First-principles data

At the GGA-PBEsol level, AlBN4Sc2 in P3m1, #156 (remark: without LO-TO splitting) shows a highest zone-center phonon of 1102 cm-1.

According to optPBE-vdW, Nb3As in Pm-3n (remark: without LO-TO splitting) has a highest zone-center phonon of 258 cm-1.

According to GGA-PBEsol, ordered Mg0.4Cd0.6S in Imm2, #44 ((100)-plane biaxial strain: -1%) (remark: without LO-TO splitting) has a highest zone-center phonon of 356 cm-1.

According to PET-OMAD-S (machine-learned potential), Ba2LaNbO6 in I4/m (+0.8% uniaxial strain along [100]) (remark: without LO-TO splitting) has a highest zone-center phonon of 734 cm-1.

At the PET-MAD-S 1.6+D3(BJ) (machine-learned potential) level, Cl2Cs2F4Pt in I4/mmm, #139 (remark: without LO-TO splitting) shows a highest zone-center phonon of 553 cm-1.

According to GGA-PBEsol, CaCo3GeSn in P-6m2, #187 (remark: without LO-TO splitting) has a highest zone-center phonon of 316 cm-1.

At the r²SCAN level, AlGa2NP2 in I-4m2, #119 (+3% strain applied along the [001] axis) (remark: without LO-TO splitting) shows a highest zone-center phonon of 530 cm-1.

According to GGA-PBEsol, Cr2Ta3 in I4/mmm, #139 (lattice fixed to that of Ta3Mo2) (remark: without LO-TO splitting) has a highest zone-center phonon of 231 cm-1.

According to MACE-MPA-0 (machine-learned potential), AlGa4Ni6Si in I4/mmm, #139 (remark: without LO-TO splitting) has a highest zone-center phonon of 336 cm-1.

At the MACE-MPA-0 (machine-learned potential) level, LaScGe2 in Amm2 (remark: without LO-TO splitting) shows a highest zone-center phonon of 187 cm-1.

According to EAM (force field), Cu3Pt2 in C2/m, #12 (remark: without LO-TO splitting) has a highest zone-center phonon of 240 cm-1.

According to r²SCAN, GaAlAsN in P3m1 (remark: without LO-TO splitting) has a highest zone-center phonon of 679 cm-1.

According to GGA-PBEsol, scheelite-type SrMoO4 in I41/a (-0.75% biaxial strain in the (001) plane) (remark: without LO-TO splitting) has a highest zone-center phonon of 890 cm-1. When unstrained SrMoO4 (I41/a) is measured, the highest zone-centre phonon is 887 cm⁻¹ (powder, Raman).

According to r²SCAN, Ni5Ge in Cmmm (remark: without LO-TO splitting) has a highest zone-center phonon of 289 cm-1.

According to r²SCAN+D3(BJ), F6NO2Pt in Cmmm, #65 (pressurized to 4.5 GPa) (remark: without LO-TO splitting) has a highest zone-center phonon of 2456 cm-1.

At the PET-OMat-S (machine-learned potential) level, Ni3Zr5 in P4/mmm, #123 (lattice fixed to that of Ti5Ni3) (remark: without LO-TO splitting) shows a highest zone-center phonon of 290 cm-1.